First-principles data

orthorhombic InS (indium monosulfide) (space group Pnma); PBEsol+D3(BJ) (remark: doubtful: it includes the strain energy of another functional's geometry); ΔE (vs. Pnnm phase): 71.57 meV atom⁻¹
alpha-cristobalite silica (space group P4₁2₁2); DFT (LDA); ρ_calc: 2.370 g/cm^3; mean NN distance: 1.602 Å; a-axis length: 4.947 Å; c-axis lattice parameter: 6.881 Å; minimum pair distance r_min around Si sites: 1.602 Å; vs experiment: density = 2.3 g/cm³ (cristobalite, tetragonal), a = 4.969, c = 6.926 Å (powder, 303 K, diffraction)
orthorhombic InSb (indium antimonide) (space group Pmmn); DFT-PBE; volume: 28 Å3/atom; vs experiment: InSb (F-43m): volume = 33.85 Å³/atom (diffraction)
dhcp cobalt; DFT (r2SCAN) (remark: without LO-TO splitting); highest Γ-point phonon frequency: 242 cm^-1
orthorhombic MoTe₂ (molybdenum ditelluride) (space group Pnnm); WC (remark: doubtful: it includes the strain energy of another functional's geometry); formation energy from the elements: -0.2 eV per atom; vs experiment: MoTe2 (P21/m): formation enthalpy = -84 kJ/mol (powder, 298.15 K, quoted from O'Hare and Hope)
Sr2TiRuO6 (space group P4/mcc); MACE-MPA-0 (machine-learned potential); volume: 12 Å3/atom
orthorhombic HfMnCo intermetallic (space group Imma); DFT-PBEsol (remark: not the ground state); net spin moment: 0.4 μB per atom
GaAlP2 (space group R3m), R3m order with 25% unlike pairs; MACE-MPA-0 (machine-learned potential); volume: 21 Å3/atom
rhombohedral potassium niobate (space group R3m); MACE-MPA-0 (machine-learned potential); ΔE (vs. P4mm phase): -1.62 meV atom⁻¹
PdNiSi2 (space group Pmc21); DFT (LDA); mean density of states in a window of roughly ±0.2 eV centred on E_F: 0.260 states/eV per atom
rhombohedral Ga₂O₃ (gallium oxide) (space group R-3c), on the lattice of Sc2O3; hybrid DFT (HSE06); calculated energy gap: 2.3 eV; vs experiment: unstrained Ga2O3 (phase not stated): band gap = 4.6 eV (probably optical gap)
Ti2P2As3I3 (space group Cm); DFT (LDA); volume: 24 Å3/atom